First-principles data

Task: estimate the rev-vdW-DF2 result for BrCl [Cmcm].
Answer: theoretical density 3.35 g cm⁻³

Q: What does DFT (PBE) give for orthorhombic Al1 Co1 Zr1 [Cmcm, #63]?
A: The smallest principal value of the plasma frequency tensor is 2.83 eV, the maximum plasma frequency over all directions is 3.36 eV, the vF (rms) is 2.70 10⁵ m/s, the resistivity–mean free path product is 13.6 10⁻¹⁶ Ω m², the best-axis resistivity scaling figure of merit ρ0 × λ is 11.3 10⁻¹⁶ Ω m² and the ρ × λ (worst-case axis) is 17.6 10⁻¹⁶ Ω m².

Q: What does HSE06 hybrid DFT give for monoclinic C6 O18 Pb5 Sn1 [Cm, #8]?
A: The computed electronic band gap is 4.24 eV.

Q: What does r²SCAN+rVV10 give for cubic As1 Bi1 [Fm-3m, #225]?
A: The theoretical density is 8.90 g cm⁻³, the energy above the lowest-energy combination of other phases is 51 meV atom⁻¹, the cohesion energy is 2.80 eV/atom and the Fermi-level density of states is 0.04 per eV per atom.

Task: estimate the r²SCAN with independent particles and HSE06's gap, at 589 nm result for Ba3Ge2O4Te3 [R3m].
Answer: birefringence at 589 nm (if below the direct band gap) 0.191 and refractive index at 589 nm (for photon energies below the direct gap) 2.36

Task: estimate the r2SCAN meta-GGA result for Be(N3)Br [P21/c].
Answer: static dielectric constant 4.8

Task: estimate the PBE linear response, Monte Carlo result for cubic Mn1 Mo7 [Im-3m, #229] (transition: Curie).
Answer: Curie temperature from linear response 339 K

Q: What does HSE06 hybrid DFT give for MoO2Cl2·H2O [Pmn21]?
A: The computed minimum direct energy gap is 3.49 eV.

Q: What does r²SCAN, of the electrons alone, at long wavelengths give for phenacite-type Li2WO4?
A: The optical index n is 1.642 and the birefringence is 0.002.
When Li2WO4 (R-3) is measured, the refractive index is 1.658 (powder, at 589 nm, in the basal plane, grain immersion).

Q: What does r²SCAN+rVV10 give for ScAlBr6 [P312]?
A: The net magnetic moment μ is 0.00 μ_B/atom.

Q: What does r²SCAN, from the optical spectrum give for tetragonal Cd1 H1 La1 Sr1 [P4/nmm, #129] (wavelength: 633, thickness: 10)?
A: The plasma frequency ωp of the free electrons is 3.46 eV.

Task: estimate the r2SCAN meta-GGA result for CaMgSn2O6 [R3].
Answer: theoretical density 5.51 g cm⁻³, energy above the lowest-energy combination of other phases 47 meV atom⁻¹ and cohesion energy 5.07 eV/atom